Simulation summary

Crystal; Symmetry; System; Theory; Remark; Calculated band-gap energy [eV]; measured
half-Heusler HfCoSb; F-43m; -; r²SCAN0; -; 2.27; -
Bi6Cu3S10I; Pnma, no. 62; -; r²SCANh; -; 1.34; -
SrBi2O6; P-31m; -; PBE0; -; 3.65; optical gap 2.0 eV (diffuse reflectance)
TiS3; P21/m, no. 11; r2SCAN+rVV10 optimized structure; PBEsol-1/2; -; 0.55; band gap 1.3 eV
Na6Si3OS8; P21/c, no. 14; -; HSEsol; -; 4.56; Na6Si3OS8 (monoclinic): band gap 3.57 eV
Rb4Ge(P2S6)2; C2/c, no. 15; -; PBE0; -; 4.11; Rb4Ge(P2S6)2 (monoclinic): band gap 3.0 eV
MgTe2O5; Pbcn; -; B3LYP; -; 3.88; -
2H-MoSe2; -; r2SCAN+rVV10 optimized structure; evGW0; -; 1.31; band gap 1.1 eV (2H, bulk, indirect)
parawollastonite-type CdSiO3; -; -; DFT-LDA; -; 2.75; band gap 5.1 eV (powder, 10 K, synchrotron UV-VUV luminescence excitation edge)
HgF; I4/mmm, no. 139; -; vdW-DF2; -; 1.50; -
spinel Tm2CdS4; -; -; B3LYP; 4f levels left out; 2.51; band gap 2.4 eV (spinel)
chalcopyrite MgSiP2; -; -; revPBE; -; 1.47; band gap 2.34 eV (chalcopyrite, UV-vis-NIR transmittance)
calcite-type GaBO3; R-3c; on the r2SCAN structure; r²SCAN with spin-orbit coupling; -; 5.03; -
Cs2In2(Te4O10)(TeO3)2; P-1; on the r2SCAN structure; r²SCAN with spin-orbit coupling; -; 3.53; -
green phase BaEr2CuO5; -; -; B3LYP; 4f levels left out; 3.65; -
Re4Si7; Cm, no. 8; based on the r2SCAN crystal structure; HISS; -; 0.48; ReSi1.75 (alloy, triclinic, P1): band gap 0.15 eV (298 K, indirect, optical measurements)
zinc blende HgTe; -; -; r²SCAN0; -; 0.64; band gap 0 eV (a semimetal, at an unstated temperature)
cubic Rb2SnBr6; -; r2SCAN+rVV10 optimized structure; r²SCANh; -; 2.21; -
B20 OsSi; -; -; r²SCAN0; -; 1.91; band gap 0.34 eV (cubic FeSi type, 300 K)
chalcopyrite ZnGeAs2; I-42d; -; HSEsol; -; 1.10; band gap 1.16 eV (chalcopyrite)
CuHg(SeO3)2; P21/c, no. 14; -; r²SCAN+U; -; 2.34; -
double perovskite Ba2EuSbO6; -; -; HSEsol; -; 3.75; -
9R-BaRuO3; -; -; HSEsol; -; 1.32; -
Na2CdGe2S6; Cc, no. 9; -; HSE06+D3; -; 3.49; -
BaCu2GeS4; P3121, no. 152; based on the r2SCAN crystal structure; HISS; -; 2.86; band gap 2.49 eV (UV-vis diffuse reflectance)
paraelectric SbSI; Pnma; on the r2SCAN+rVV10 structure; G0W0@r²SCAN, plus r²SCAN's shift by spin-orbit coupling; -; 2.27; optical gap 1.95 eV (paraelectric, 300 K, optical absorption edge)
olivine Tm2ZnS4; -; based on the r2SCAN crystal structure; LC-ωPBE; 4f levels left out; 8.28; band gap 3.6 eV (olivine type)
Li2ZnGe; F-43m, no. 216; based on the r2SCAN crystal structure; r²SCAN with spin-orbit coupling; -; 0.22; -
Tl3PS4; Pnma; on the r2SCAN+rVV10 structure; B3LYP; it relaxed far from the starting structure; 3.10; band gap 2.0 eV (from S K emission and absorption edges, error 0.2 eV, X-ray emission and absorption)
manganosite (MnO); -; -; B3LYP; -; 3.26; band gap 3.6 eV
rock salt CaSe; -; r2SCAN+rVV10 optimized structure; DD-RSH-CAM with spin-orbit coupling; -; 3.46; band gap 3.85 eV (NaCl type, single crystal, 2 K, indirect, X conduction band to Γ valence band)
NaI; Fm-3m, no. 225; -; r²SCAN+rVV10, corrected for spin-orbit coupling; -; 4.13; band gap 5.8 eV